compound; space group; experimental value; functional; intrinsic resistivity at 300 K [μΩ-cm]
HoScB4; Pmmm; -; DFT-r2SCAN; 13.7
BiThZr; I4/mmm, No. 139; -; DFT-r2SCAN; 42.6
LaSn; Cmcm, No. 63; -; DFT-PBEsol; 50.9
CuLiPd2; R-3m, No. 166; -; DFT-r2SCAN; 4.3
LiTaPt2; I4/mmm; -; DFT-r2SCAN; 18.9
H7Sc4; P-43m, No. 215; -; DFT-PBEsol; 18.7
AuTh2; I4/mcm, No. 140; -; DFT-r2SCAN; 63.0
rock-salt LaTe; -; resistivity 50 μΩ cm (NaCl type); DFT-r2SCAN; 29.6
Ca3Ga8La; P6/mmm, No. 191; -; DFT-r2SCAN; 46.4
BNb2Sn; P6_3/mmc, No. 194; -; DFT-r2SCAN; 21.6
RhSi; Pnma, No. 62; RhSi (orthorhombic B31 (MnP type), Pnma): resistivity 109.2 μΩ cm (film, 300 K, van der Pauw transport); DFT-PBEsol; 57.0
C15 Laves phase TaV2; -; -; DFT-r2SCAN; 109.7
La2Ir2Br; P-6m2; -; DFT-r2SCAN; 139.5
PaIr3; Pm-3m; -; DFT-r2SCAN; 6.2
AlNaSn; P4/nmm, No. 129; -; DFT-r2SCAN; 81.3
LaSi2; P6/mmm, No. 191; LaSi2 (tetragonal, I41/amd): resistivity 236 μΩ cm; DFT-r2SCAN; 31.6
CdNi3S2Sn; R-3m, No. 166; -; DFT-PBEsol; 37.2
LiMg2Tl; Fm-3m; -; DFT-r2SCAN; 29.3
Al5Rh; I4/mcm, No. 140; -; DFT-r2SCAN; 45.5
Li2Pt; P-3m1, No. 164; -; DFT-r2SCAN; 6.1
HLaScSi; I4/mmm, No. 139; -; DFT-r2SCAN; 49.8
InOSc3; Pm-3m, No. 221; -; DFT-PBEsol; 26.3
BiLaTe; P4/nmm, No. 129; -; DFT-PBEsol; 22.5
B2NbTi; Amm2, No. 38; -; DFT-r2SCAN; 13.6
Be2Re; Fd-3m, No. 227; -; DFT-PBEsol; 11.7
cubic Al3Zr; -; Al3Zr (I4/mmm): resistivity 17 μΩ cm (293 K); DFT-r2SCAN; 9.9
AlMg; P4/nmm, No. 129; AlMg (phase not stated): resistivity 38 μΩ cm; DFT-PBEsol; 4.7
AsSi7; P-43m, No. 215; -; DFT-r2SCAN; 32.5
AsTiZr; I4/mmm, No. 139; -; DFT-PBEsol; 20.4
TiWC2; P63/mmc; -; DFT-PBEsol; 29.7
Au2Cd; Immm, No. 71; -; DFT-r2SCAN; 7.2
Au3Li2Mg; P4/mmm, No. 123; -; DFT-r2SCAN; 7.5